rhombohedral GeSi3 [R3m], (0001) in-plane biaxial strain of +3%; DFT-PBE; calculated smallest direct gap: 0.397 eV
magnesium monoxide, (001) in-plane biaxial strain of -1.6%; DFT-PBE; atomic volume: 9.4 Å³ per atom [experiment: unstrained MgO (Fm-3m): volume 9.34 Å³/atom (296 K, diffraction)]
trigonal NaLi2H3 [P-3m1], uniaxially strained by -2% along [11-20]; hybrid DFT (HSE06); calculated smallest direct gap: 4.850 eV
trigonal MoWSSe3 [P3m1]; rev-vdW-DF2; reciprocal of the direction-averaged inverse hole effective mass: 0.914 m_e
wurtzite gallium monoarsenide [P63mc]; DFT-PBE; frequency of the lowest Γ-point optical mode (negative values denote imaginary frequencies): 56.13 1/cm
tetragonal BST 50/50 [P4/mmm], P4/mmm ordered phase, 67% dissimilar pairs; DFT-PBE (remark: doubtful: the cells may differ in a second way, such as a distortion that only some of them made, so their differences needn't come from the stated change); relative energy vs. I4mm ordering: 2.194 meV atom⁻¹
α-caesium tin iodide, uniaxially strained by +2% along [001]; DFT-PBEsol (remark: doubtful); energy relative to the unstrained structure: 2.295 meV atom⁻¹
W2MoN3 [P-6m2]; DFT-PBE; DOS within ~0.2 eV of EF: 0.548 states/eV per atom; G_VRH: 145.8 GPa; isotropic Young's modulus in the Voigt–Reuss–Hill (VRH) scheme: 384.1 GPa; elastic modulus C11: 631.1 GPa; elastic modulus C12: 189.9 GPa; elastic modulus C13: 219.4 GPa
monoclinic Pt3Cd4 [C2/m], (001) in-plane biaxial strain of -0.5%; DFT-PBE; atomic volume: 21.0 Å³ per atom
tetragonal Mn6AuGaC2 [P4/mmm]; SevenNet-l3i5 (machine-learned potential); atomic volume: 12.0 Å³ per atom
monoclinic Sr3Ni2O5 [Cm]; DFT (r2SCAN); maximum spin magnetic moment on a single atom: 0.950 Bohr magnetons
monoclinic GeSO3 [P21/m]; DFT-PBEsol; calculated band-gap energy: 3.12 eV